DFT results

When AsCu6SbSe8 in Amm2 (+1.5% biaxial strain in the (001) plane) is calculated with PBEsol, the density of states within about 0.4 eV of the Fermi level is 0.400 states/eV per atom, the energy relative to the unstrained cell is 1.970 meV/atom and the mean in-plane stress, positive in tension is 0.970 GPa.
When zinc-blende aluminum arsenide (-1.5% uniaxial strain along [111]) is calculated with GFN1-xTB (tight binding), the lowest optical phonon at the zone centre (negative if imaginary) is 340.6 cm⁻¹.
When a two-dimensional structure of S2SeTeV2 is calculated with PBEsol, the density of states within about 0.2 eV of the Fermi level is 0.566 states/eV per atom, the spin polarisation near the Fermi level is -37.44 % and the largest spin moment on one atom is 0.649 μB.
We ran PBEsol on Ge8S3Se5 in P2/m and found that its lattice constant a is 6.711 Å, its lattice constant b is 3.869 Å, its lattice constant c is 12.85 Å, its density is 5.419 g/cm³, its mean distance to the nearest neighbour is 2.727 Å and its β of the conventional cell is 100.1 °.
When 3C-silver is calculated with PBEsol, the mean Fermi velocity is 14.12 10⁵ m/s, the shear modulus (Hill average) is 35.93 GPa, the Young's modulus (Hill average) is 97.99 GPa, the elastic constant C11 is 145.2 GPa, the elastic constant C12 is 106.9 GPa and the elastic constant C44 is 54.70 GPa. In the lab, it shows a shear modulus of 30.3 GPa (293 K, isotropic aggregate), a Young's modulus of 81 GPa, a C11 of 124 GPa (A1, single crystal, 298 K, adiabatic), a C12 of 93.4 GPa (A1, single crystal, 298 K, adiabatic) and a C44 of 45.4 GPa (cubic, 298 K).
We ran PBE on WMoN2 in P-3m1 and found that its volume is 10.1 Å³ per atom.
We ran LDA on Fe3Co in Cmmm (remark: doubtful) and found that its density of states within about 0.2 eV of the Fermi level is 1.351 states/eV per atom.
We ran PET-OMAD-S (machine-learned potential) on As2I2Na3P in Fmm2 and found that its volume is 32.2 Å³ per atom.
We ran MACE-MPA-0 (machine-learned potential) on BaPbNb2O6 in P4/mmm and found that its bulk modulus is 167 GPa.
When FeCo2Pt in P-6m2 is calculated with PBEsol, the volume is 12.1 Å³ per atom.
When SnGe2SiO8 in Immm is calculated with PBE, the mean electron mass is 0.24 electron masses.
When CoAl3 in Pm-3m (+2.4% uniaxial strain along [111], other dimensions held) is calculated with PBEsol (remark: without LO-TO splitting), the top optical phonon is 409 cm⁻¹.
We ran CHGNet 0.3.0 (machine-learned potential) on the tantalum niobium tungsten carbide Ta2NbW2C5 in R-3m (at 5 GPa) and found that its volume is 10.8 Å³ per atom.
We ran optB88-vdW on the In-Al compound InAl in R-3m and found that its lowest optical phonon at the zone centre (negative if imaginary) is 38.09 cm⁻¹.
We ran PBEsol on a sheet of C (+2.4% uniaxial strain in its plane, at right angles to a shortest lattice vector) (remark: without LO-TO splitting) and found that its top optical phonon is 1552 cm⁻¹.
We ran PBE on the sodium lithium sulfide Na2LiS3 in Amm2 (at 3 GPa) and found that its longest distance from S to its first shell of neighbours is 2.175 Å and its change in volume is -8.412 %.
When TlInS2-III in P63/mmc (-1% biaxial strain in the (11-20) plane) is calculated with PBEsol, the energy relative to the unstrained cell is 1.603 meV/atom and the mean in-plane stress, positive in tension is -0.934 GPa.
When AuBe in Pm-3m is calculated with PET-MAD-S 1.6 (machine-learned potential), the shear modulus (Hill average) is 42.44 GPa, the Young's modulus (Hill average) is 115.6 GPa and the energy relative to the P213 structure is 72.99 meV/atom.
We ran r2SCAN on the titanium tungsten silicide TiWSi2 in Pmm2 and found that its calculated band gap is 0.00 eV.
When In6ScBN8 in P-42m is calculated with LDA (remark: doubtful), the hole mass (harmonic mean over directions) is 1.415 m_e.
When BaO6SrTiZr in Pmm2 (+0.75% uniaxial strain along [001]) is calculated with PBE, the energy relative to the unstrained cell is 0.247 meV/atom and the uniaxial stress, positive in tension is 0.939 GPa.
When NbS2Se2W in P-6m2 is calculated with optB88-vdW, the calculated band gap is 0.00 eV.
When Ge4Se3Te in Pm (-1% biaxial strain in the (001) plane) is calculated with rev-vdW-DF2, the volume is 24.3 Å³ per atom.
We ran LDA on nickel (Ni) in Fm-3m and found that its density of states within about 0.2 eV of the Fermi level is 1.677 states/eV per atom, its mean Fermi velocity is 2.808 10⁵ m/s, its spin polarisation near the Fermi level is -76.73 %, its shear modulus (Hill average) is 110.2 GPa, its Young's modulus (Hill average) is 288.4 GPa and its elastic constant C11 is 340.6 GPa. When it is measured, the shear modulus is 76 GPa (typical value), the Young's modulus is 205 GPa (bulk) and the C11 is 248.1 GPa (single crystal, 300 K).
When the titanium niobium vanadium nitride TiNbVN3 in Imm2 (+2.25% shear strain between [100] and [001]) is calculated with r2SCAN, the density of states within about 0.2 eV of the Fermi level is 0.526 states/eV per atom, the energy relative to the unstrained cell is 3.266 meV/atom and the shear stress is 4.942 GPa.
When In8N7As in Cm (-1% biaxial strain in the (100) plane) is calculated with PET-MAD-S 1.6 (machine-learned potential), the energy relative to the unstrained cell is 2.146 meV/atom and the mean in-plane stress, positive in tension is -2.115 GPa.
When the zinc cobalt germanide ZnCo2Ge in Fm-3m (on the lattice of FeCo2Ge) is calculated with RPBE, the net moment is 0.11 μB per atom.
When CaGe2 in R-3m (on the lattice of CaSi2) is calculated with PBEsol, the density of states at the Fermi level is 0.160 states/eV per atom.
We ran PBEsol on GeCo in Pm-3m (spins alternating (111) planes) (remark: doubtful) and found that its density of states within about 0.4 eV of the Fermi level is 1.048 states/eV per atom.
When the Nb-Ir-Co compound Nb2IrCo5 in Amm2 is calculated with MACE-MPA-0 (machine-learned potential), the lowest optical phonon at the zone centre (negative if imaginary) is 101.9 cm⁻¹.
We ran PBE+D3 on Bi2Sb4Te9 in P-3m1 (-4.5% biaxial strain in the (0001) plane, other dimensions held) and found that its calculated band gap is 0.00 eV.
When silica (SiO2) in Fddd (+1% uniaxial strain along [100]) is calculated with SevenNet-l3i5 (machine-learned potential), the volume is 14.1 Å³ per atom. Experimentally, unstrained SiO2 (P3221) has a volume of 12.56 Å³/atom (diffraction).